First-principles data

| Compound | Symmetry | Case | Theory | Remark | Result | experiment |
|---|---|---|---|---|---|---|
| half-Heusler CoTiSb | F-43m, No. 216 | - | RPBE | - | spin moment of Ti 0.00 μB; spin moment of Co 0.00 μB | - |
| BiBa6B3S12 | P21/c, No. 14 | - | SCAN | - | energy of formation -1.6 eV/atom | - |
| Th3P4-type La3S4 | - | - | revPBE | - | lattice constant a 8.807 Å | a = 8.748 Å (Th3P4 type) |
| Li2Mo2O11Se2 | Pmn21, No. 31 | - | PBE0 | - | lattice constant a 8.297 Å; lattice constant b 16.780 Å; lattice constant c 19.391 Å | - |
| TlAsSe2 | P21/c, No. 14 | using the r2SCAN-rVV10 relaxed structure | G₀W₀@HSE06 | - | calculated least direct gap 1.83 eV | - |
| ThO2 | Fm-3m | - | revPBE | - | energy of formation -3.7 eV/atom | formation enthalpy = -1226.4 kJ/mol (fluorite, 298 K, combustion calorimetry) |
| BaH2 | Pnma, No. 62 | - | DFT-PBEsol | - | lattice constant a 6.653 Å; lattice constant b 4.107 Å; lattice constant c 7.712 Å | a = 6.782, b = 4.16, c = 7.843 Å (orthorhombic cotunnite-type, 298 K, Pnma setting, neutron powder diffraction, on the paper's own axes) |
| Ni2TiIn | Fm-3m | - | vdW-DF2 | - | spin moment of Ni 0.00 μB; spin moment of Ti 0.00 μB | - |
| danburite (CaSi2B2O8) | - | - | r2SCAN+D4 | - | energy of formation -3.0 eV/atom | - |
| hcp Ho | P63/mmc | - | revPBE | 4f moments left out | spin moment of Ho 0.00 μB | ordered moment = 9.7 μB (for Ho, neutron diffraction) |
| CdYCsSe3 | Cmcm, No. 63 | using the r2SCAN-rVV10 relaxed structure | LAK | - | calculated band gap 2.8 eV | optical gap = 2.54 eV (for light along the 11.1 Å axis, at an unstated temperature, by optical absorption, on a single crystal) |
| half-Heusler SnNiTi | - | - | HSEsol | - | isotropic shear modulus 81.8 GPa; isotropic Young's modulus 208 GPa; isotropic Poisson's ratio 0.271; elastic constant C11 266 GPa; elastic constant C12 94.4 GPa; elastic constant C13 94.4 GPa | shear modulus = 67.5 GPa (half-Heusler, isotropic polycrystal, printed as c44, RUS), Young's modulus = 171.6 GPa (half-Heusler, polycrystal, RUS), Poisson's ratio = 0.271 (half-Heusler, polycrystal, RUS) |
| CuRb2Cl4 | Cmce, No. 64 | - | optB86b-vdW | - | energy of formation -1.6 eV/atom | - |
| K2SiO3 | P21/c | - | DFT-PBEsol | - | volume 17 Å³/atom | volume = 16.80 Å³/atom (diffraction) |
| GaTlTe2 | I4/mcm, No. 140 | - | r2SCAN+D3 | - | volume 31 Å³/atom | volume = 30.48 Å³/atom (diffraction) |
| Nb3KO8 | Cmcm, No. 63 | - | revTPSS | - | lattice constant a 3.827 Å; lattice constant b 21.571 Å; lattice constant c 8.983 Å | a = 3.799, b = 21.16, c = 8.903 Å (diffraction, on the paper's own axes) |